With HSE06@PBE, we obtain for α-quartz SiO2 (space group P3221) a calculated band gap of 7.80 eV. Measurements on it find a band gap of 9.0 eV (quartz, approximate).

With PBE, we obtain for AuNi2 (space group Immm, orthorhombic) (remark: doubtful: it includes the strain energy of another functional's geometry) a formation energy of 0.15 eV per atom.

Calculations on Sn2ZrTiO6 (space group R3m, rhombohedral) with HSE06 yield a calculated smallest direct gap of 3.260 eV.

Calculations on CsKMgS2 (space group P-4m2) with PBEsol+SOC (remark: doubtful) yield a hole mass (harmonic mean over directions) of 2.495 m_e.

With LDA, we obtain for Sc2InGaS6 (space group Cm, monoclinic) (biaxial ε∥ = -2%, (001) plane) an electron effective mass of 0.53 electron masses.

With RPBE, we obtain for YInN2 (space group P3m1, trigonal) (remark: doubtful) a hole mass (harmonic mean over directions) of 2.443 m_e.

With r2SCAN, we obtain for AuSn3 (space group Pm-3m, cubic) a formation energy of 0.19 eV per atom.

With GW (G0W0 from PBE), we obtain for GeSiO4 (space group P-421m, tetragonal) (under uniaxial strain of +1.5% in the [001] direction) a calculated smallest direct gap of 5.277 eV.

With LDA, we obtain for Ga5InN6 (space group P-3m1) a density of 7.843 g/cm³, a mean distance to the nearest neighbour of 2.116 Å, a lattice constant a of 3.008 Å, a lattice constant c of 14.79 Å and a mean distance from the Ga site to its 6 nearest neighbours of 2.108 Å.

Calculations on Ga2CS (space group P3m1, trigonal) with PBE+D3 yield a hole mass (harmonic mean over directions) of 0.296 m_e.

Calculations on NbSnS2Se2 (space group P3m1, trigonal) with rev-vdW-DF2 yield a density of states within about 0.2 eV of the Fermi level of 0.545 states/eV per atom.

With PBE, we obtain for Hf2Zr2WC5 (space group R-3m, rhombohedral) (biaxial ε∥ = -1%, (0001) plane) a calculated band gap of 0.00 eV.

With MACE-MPA-0+D3(BJ) (machine-learned potential), we obtain for wolframite-type ScTaO4 (space group P2/c) a volume of 11.8 Å³ per atom.

Calculations on GeHf2N4 (space group P21/m) with mBJ (remark: doubtful) yield an electron effective mass of 0.53 electron masses.

Calculations on CoWSi2 (space group P4/mmm, tetragonal) with LDA yield a density of states within about 0.2 eV of the Fermi level of 0.638 states/eV per atom and a mean Fermi velocity of 4.540 10⁵ m/s.

With PBEsol, we obtain for IrS2 (space group Pnnm) a volume of 16.3 Å³ per atom. In the lab, IrS2 (Pnma) shows a volume of 16.54 Å³/atom (diffraction).